RPBE gives a slab model of the (111) surface of Co (cobalt metal) (about 8 Å thick, with Au for the outermost Co) a work function of 4.7 eV.
DFT-PBE predicts that Fe₂KAs₂(101) surface [I4/mmm] (7.2 Å film) has a work function of 3.9 eV.
DFT-r2SCAN predicts that the (010) surface of Ba3Al2Si2 [Immm] (12.8 Å film) has a work function of 3.2 eV.
Experiment gives NiSi (Pnma) a work function of 4.84 eV. DFT-PBE gives MnP-type nickel monosilicide(100) surface (10.4 Å film) a work function of 4.8 eV.
revPBE gives GeSi₄C(010) surface [Imm2] (3.7 Å film) a work function of 4.5 eV.
DFT-PBE predicts that an In_{Mo} center in a sheet of MoS₂ (moly disulfide) (1 in 12) has a work function of 5.6 eV.
r²SCAN+D3(BJ) gives a 2D slab of SnCuO₂ [P4mm] (3 layers) (remark: doubtful) a work function of 5.4 eV.
DFT-r2SCAN predicts that the (010) surface of MgAl5 [C2/m] (4.4 Å film) has a work function of 4.1 eV.
DFT-PBEsol gives a 2D slab of GeIn₂Te₄ a work function of 5.1 eV.
DFT-PBEsol predicts that CuAu₂Pt₃(100) surface [C2/m] (4.2 Å film) has a work function of 5.5 eV.
DFT-PBEsol predicts that TiCrN₂(110) surface [P4/mmm] (4.2 Å film) has a work function of 3.4 eV.
DFT-r2SCAN gives the (001) surface of Fe2As [P4/nmm] (17.3 Å film) (remark: doubtful) a work function of 4.1 eV.
HSEsol gives As₃P(101̄1) surface [R3̄m] (16.2 Å film) (remark: doubtful) a work function of 4.4 eV.
DFT-PBE predicts that a (100) film of TaAl3 (about 8 Å thick, with Pd for the outermost Al) has a work function of 4.5 eV.
rev-vdW-DF2 predicts that a 2D slab of CrSeTe [P3m1] (2 layers) (remark: doubtful) has a work function of 5.2 eV.
When TaS2 (P63/mmc) is measured, the work function is 5.6 eV. WC gives a 2D slab of 3R-tantalum disulphide (1 layer) a work function of 6.0 eV.
Experiment gives SiC (hexagonal, P63mc) a work function of 4.4 eV (300 K). DFT-PBEsol gives the (10-10) surface of SiC [P63/mmc] (9.9 Å film) a work function of 6.0 eV.
DFT-PBEsol gives Si₅C(100) surface [Imm2] (7.1 Å film) a work function of 4.9 eV.
DFT-PBE predicts that Mo₃W₂Nb(010) surface [Cmm2] (6.8 Å film) has a work function of 4.7 eV.
DFT-PBE predicts that NbTaN₂(112̄0) surface [P6̄m2] (6.0 Å film) has a work function of 3.9 eV.
DFT (LDA) predicts that a sheet of Bi3Se4 [R-3m] (2 layers) has a work function of 4.8 eV.
Experimentally, CuO (C2/c) has a work function of 5.34 eV (photoemission). BLYP+U predicts that the (101) surface of CuO (copper monoxide) [P4₂/mmc] (5.0 Å film) has a work function of 5.8 eV.
DFT (LDA) gives Cu₃Co₂(001) surface [Immm] (6.3 Å film) a work function of 4.0 eV.
DFT-r2SCAN predicts that the (010) surface of Y2Al3SnSi [Cm] (6.2 Å film) has a work function of 3.9 eV.
In the lab, Sb (rhombohedral, R-3m) shows a work function of 4.6 eV. DFT-PBEsol gives rhombohedral elemental antimony(0001) surface [R3̄m] (18.4 Å film) a work function of 4.3 eV.
DFT-r2SCAN gives the (001) surface of AgCu [C2/m] (17.2 Å film) a work function of 4.3 eV.
PW91 gives Ga₂NbTi(110) surface [Pmmm] (4.5 Å film) a work function of 4.8 eV.
DFT (LDA) gives ThCr2Si2-type Co₂SrP₂(101) surface (3.5 Å film) a work function of 4.8 eV.
revPBE predicts that PdTiSi₂(110) surface [Pmc2₁] (8.8 Å film) has a work function of 4.4 eV.
Experimentally, Te (P3121) has a work function of 4.95 eV. HSEsol predicts that the (0001) surface of trigonal Te [P3121] (9.9 Å film) has a work function of 4.7 eV.
DFT-PBEsol gives the (001) surface of CoB (cobalt monoboride) [Pnma] (5.8 Å film) a work function of 5.2 eV.
MS2 predicts that a 2D slab of TaHfSe₄ has a work function of 5.0 eV.